Computed values

α-cristobalite-like carbon dioxide, (0 0 1) facet, 4.2 Å thin film | DFT (PBEsol) | computed smallest direct gap 5.507 eV
Cd3S2Se (P3m1), (11-20) surface, 8.5 Å film | HSE06 hybrid DFT | computed smallest direct gap 2.493 eV
In2GaAsSb2 (P3m1), (11-20) surface, 4.4 Å film | r2SCAN meta-GGA | computed smallest direct gap 1.696 eV
rhombohedral diantimony triselenide, two-dimensional (2D) nanosheet, 1 monolayer | PBE+D3(BJ) | computed smallest direct gap 0.899 eV; vs experiment: bulk Sb2Se3 (orthorhombic, Pnma): smallest direct gap = 1.17 eV (298 K)
CsCl-type muriate of potash, (1 1 0) facet, 16.3 Å thin film | DFT (PBE) | computed smallest direct gap 4.249 eV; vs experiment: bulk KCl (NaCl type, Fm-3m): band gap = 8.5 eV
rhombohedral ordered Sn$_{0.25}$Si$_{0.75}$ (#160), (11$\bar{2}$0) facet, d$_{slab}$ = 4.0 Å, hydrogen termination | HSEsol | computed smallest direct gap 2.702 eV
ScIn2N3 (Cmc21), (100) surface, 16.0 Å film | DFT (PBE) | computed smallest direct gap 1.291 eV
LiGaS2 (Pmn21) | DFT-LDA | computed smallest direct gap 1.473 eV; vs experiment: LiGaS2 (Pna21): optical gap = 4.02 eV (at 80 K, from a Tauc plot of absorption, on a single crystal)
Ge (germanium), (1 1 1) facet, d$_{slab}$ = 10.0 Å, hydrogen termination | DFT (PBEsol) | computed smallest direct gap 0.277 eV
GeSiN2O (Cm), (010) surface, 9.0 Å film | r²SCAN+rVV10 | computed smallest direct gap 2.531 eV
Ba$_2$SnO$_4$ (dibarium stannate), thin (001)-oriented layer, around 13 Å in thickness | HSE06@PBE | computed smallest direct gap 4.023 eV
trigonal ordered GaP$_{0.5}$Sb$_{0.5}$ (#156), (11$\bar{2}$0) facet, 8.1 Å thin film | DFT-LDA | computed smallest direct gap 1.266 eV
monoclinic indium(II) selenide, two-dimensional (2D) nanosheet, 4-layer | HSE06 hybrid DFT | computed smallest direct gap 2.065 eV; vs experiment: bulk InSe (rhombohedral, R3m): smallest direct gap = 1.35 eV
rhombohedral Al$_2$CTe (#160), (11$\bar{2}$0) facet, 12.7 Å thin film | DFT (PBEsol) | computed smallest direct gap 0.505 eV
InGaN2 (Cm) | PBE0@PBE | computed smallest direct gap 2.122 eV; vs experiment: In0.5Ga0.5N (alloy, wurtzite, P63mc): band gap = 1.75 eV (film, 295 K, optical absorption)
trigonal MgI$_2$O$_6$ (#143) | HSEsol | computed smallest direct gap 4.340 eV
monoclinic In$_3$GaP$_2$As$_2$ (#8), (0 1 0) facet, 6.2 Å thin film | HSE06@PBE | computed smallest direct gap 1.387 eV
zincblende cadmium(II) selenide (#216), (1 1 0) facet, 13.2 Å thin film | GLLB-SC | computed smallest direct gap 2.143 eV; vs experiment: bulk CdSe (zincblende, F-43m): band gap = 1.7 eV (300 K)
monoclinic GeSi$_2$N$_4$ (#11) | HSE06@PBE | computed smallest direct gap 5.017 eV
SiGeO4 (P21), (100) surface, 4.3 Å film | r2SCAN meta-GGA | computed smallest direct gap 5.266 eV
rhombohedral WSSe (#160) | DFT-LDA | computed smallest direct gap 1.870 eV; vs experiment: WSSe (alloy, P63/mmc): optical gap = 1.77 eV (1 layer, micro-photoluminescence peak)
HfSn2S5Se (Cm), sheet, 1 layer | GLLB-SC | computed smallest direct gap 2.127 eV
SnGeSi4 (Imm2), (100) surface, 4.0 Å film, hydrogen-capped | HSE06@PBE | computed smallest direct gap 2.260 eV
In2SeS (R3m), sheet, 2 layers | HSE06 hybrid DFT | computed smallest direct gap 2.061 eV
α-germanium(II) telluride, (11$\bar{2}$0) facet, 6.3 Å thin film | DFT (PBE) | computed smallest direct gap 0.672 eV
alpha-quartz GeO2 (P3221), (0001) surface, 7.6 Å film | PBE0@PBE | computed smallest direct gap 5.243 eV; vs experiment: bulk GeO2 (hexagonal, quartz type, P3121): band gap = 6.6 eV
monoclinic ordered MoS$_{1.5}$Se$_{0.5}$ (#8), two-dimensional (2D) nanosheet, 1 monolayer | HSE06@PBE | computed smallest direct gap 2.112 eV
tetragonal ordered InP$_{0.5}$As$_{0.5}$ (#122), (1 1 0) facet, 4.2 Å thin film | PBE+D3(BJ) | computed smallest direct gap 1.982 eV
alpha-tin(II) oxide, two-dimensional (2D) nanosheet, 2-layer | DFT-LDA | computed smallest direct gap 1.987 eV; vs experiment: bulk SnO (P4/nmm): smallest direct gap = 2.27 eV
CuCl (P42/ncm) | r²SCAN+rVV10 | computed smallest direct gap 2.462 eV; vs experiment: CuCl (F-43m): band gap = 3.4 eV (direct)
rhombohedral ordered InTe$_{0.5}$Se$_{0.5}$ (#160), two-dimensional (2D) nanosheet, 2-layer | HSE06@PBE | computed smallest direct gap 1.407 eV
monoclinic Ga$_2$AlAs$_2$Sb (#8), (0 1 0) facet, 8.4 Å thin film | HSE06@PBE | computed smallest direct gap 1.705 eV